First-principles data

rhombohedral antimony telluride [R-3m]; PBE+D3(BJ); unit-cell parameter a: 4.278 Å; c lattice constant: 29.74 Å; vs experiment: a = 4.267, c = 30.451 Å (Bi2Te3-type rhombohedral, 300 K, hexagonal setting, neutron powder diffraction)
monoclinic InGaNAs [Pm]; SevenNet-l3i5 (machine-learned potential); aggregate compressional wave velocity V_P: 4.070 km/s; aggregate shear-wave velocity V_S: 1.957 km/s; elastic Debye temperature θ_D: 244.7 K
trigonal ordered Mg0.5Zn0.5S0.75Se0.25 [P3m1], point defect Br_Se, (0001) biaxial strain ε_∥ = +1.6% (ordered-cell indexing), 1 of 4 sublattice sites; DFT (PBEsol); unit-cell parameter a: 4.007 Å; c lattice constant: 12.84 Å; ⟨d_NN⟩ (dopant site, 4-fold coordination): 2.669 Å; relative change in volume per atom: 1.068 %
hexagonal TiMoSe2Te2 [P-6m2]; rev-vdW-DF2; unit-cell parameter a: 3.460 Å; c lattice constant: 13.61 Å
palladium, (111) surface plane, film 11.2 angstroms in thickness; DFT (PBEsol); work function Φ: 5.37 eV; vs experiment: work function 5.16 eV (single crystal, (111) face)
monoclinic ordered TiSi0.5Ge0.5 [C2/m]; DFT (PBE); unit-cell parameter a: 8.446 Å; cell length b: 3.670 Å; c lattice constant: 4.465 Å
rock-salt LaAs [Fm-3m], (001) surface, 12.4 Å film; DFT (r2SCAN); electron affinity χ: 3.71 eV
Fe2Co, (001) film, about 12 Å thick ({110} on the underlying cubic axes), with Mo for the outermost Fe; DFT (PBE); total magnetic moment per atom: 1.36 Bohr magnetons per atom